According to PBEsol, Bi2FeO6Ru in No. 146 (-1.5% biaxial (0001) strain at constant perpendicular cell length) (remark: doubtful) has a N(E) within ~0.2 eV of E_F of 0.658 states/eV per atom and a degree of spin polarisation around E_F of 20.03 %.

According to PBE, rock-salt InP in No. 225 has a N(E) within ~0.2 eV of E_F of 0.556 states/eV per atom, a mean magnitude of the group velocity on the Fermi surface of 6.994 10⁵ m/s, a shear modulus (VRH average) of 36.00 GPa, a modulus of elasticity (Hill average) of 92.99 GPa, a C11 of 145.1 GPa and a C12 of 38.87 GPa. Experimentally, InP (F-43m) has a Young's modulus of 89 GPa. Experimentally, InP (zincblende, F-43m) has a shear modulus of 36.5 GPa (isotropic polycrystal average).

At the PBE level, Al2Ge2La in No. 164 (+1.5% biaxial (0001) strain at constant perpendicular cell length) shows a N(E) within ~0.2 eV of E_F of 0.363 states/eV per atom, an E_strained − E_unstrained of 4.462 meV/atom and an avg. in-plane stress (+ = tension) of 1.986 GPa.

According to PBE, TiNbSi4 in F222 (+0.8% uniaxial strain along [100]) has a N(E) within ~0.2 eV of E_F of 0.259 states/eV per atom, an E_strained − E_unstrained of 0.995 meV/atom and a longitudinal stress in uniaxial tension (+) or compression (−) of 2.638 GPa.

According to PBEsol, InNi2Sb in No. 31 (under +5.4% shear between [001] and [010]) (remark: doubtful: the k-mesh, or the interpolation on it, may be too coarse) has a N(E) within ~0.2 eV of E_F of 0.393 states/eV per atom.

According to PBEsol, AsBInP in No. 160 has a N(E) within ~0.2 eV of E_F of 0.297 states/eV per atom and a mean magnitude of the group velocity on the Fermi surface of 7.341 10⁵ m/s.

According to PBEsol, In2STe in No. 166 (under 1.5 GPa) has a N(E) within ~0.2 eV of E_F of 0.452 states/eV per atom and a mean magnitude of the group velocity on the Fermi surface of 7.783 10⁵ m/s.

According to r²SCAN+rVV10, rock-salt HfN in Fm-3m has a N(E) within ~0.2 eV of E_F of 0.293 states/eV per atom, a mean magnitude of the group velocity on the Fermi surface of 11.26 10⁵ m/s, a shear modulus (VRH average) of 170.8 GPa, a modulus of elasticity (Hill average) of 429.8 GPa, a C11 of 644.3 GPa and a C12 of 122.9 GPa. In the lab, HfN (Fm-3m) shows a shear modulus of 202 GPa (cubic), a Young's modulus of 411 GPa (rock salt), a C11 of 679 GPa (rock salt) and a C12 of 119 GPa (295 K, neutron scattering).

At the WC level, CHfSiV in No. 160 (remark: doubtful: the smearing may have much effect on the result) shows a N(E) within ~0.2 eV of E_F of 0.811 states/eV per atom, a mean magnitude of the group velocity on the Fermi surface of 2.532 10⁵ m/s and a largest local spin magnetic moment μ_spin of 0.017 Bohr magnetons.

At the PBE level, CNNbZr in No. 160 shows a N(E) within ~0.2 eV of E_F of 0.326 states/eV per atom and a mean magnitude of the group velocity on the Fermi surface of 6.785 10⁵ m/s.

According to WC, AlFeLa2O6 in No. 123 has a N(E) within ~0.2 eV of E_F of 0.261 states/eV per atom and a degree of spin polarisation around E_F of -57.70 %.

According to PBEsol, TiTa2Si6 in C222 (+0.8% uniaxial strain along [100]) has a N(E) within ~0.2 eV of E_F of 0.235 states/eV per atom, an E_strained − E_unstrained of 0.980 meV/atom and a longitudinal stress in uniaxial tension (+) or compression (−) of 2.908 GPa.

At the PBEsol level, Fe3Li3Se4 in No. 8 ((001) biaxial strain, ε = -4.5%) shows a N(E) within ~0.2 eV of E_F of 0.812 states/eV per atom, a degree of spin polarisation around E_F of -4.41 %, a largest local spin magnetic moment μ_spin of 2.676 Bohr magnetons, an E_strained − E_unstrained of 18.39 meV/atom and an avg. in-plane stress (+ = tension) of -3.604 GPa.

According to r2SCAN, NbSi6Ta2 in No. 21 has a N(E) within ~0.2 eV of E_F of 0.321 states/eV per atom.

According to PBE, cubic elpasolite F6KRb2V has a N(E) within ~0.2 eV of E_F of 0.756 states/eV per atom, a degree of spin polarisation around E_F of 100 % and a largest local spin magnetic moment μ_spin of 1.640 Bohr magnetons.

According to PBEsol, Sn2GeSi2 in R3m (-1% biaxial strain in the (0001) plane) has a N(E) within ~0.2 eV of E_F of 0.047 states/eV per atom, an E_strained − E_unstrained of 2.486 meV/atom and an avg. in-plane stress (+ = tension) of -1.458 GPa.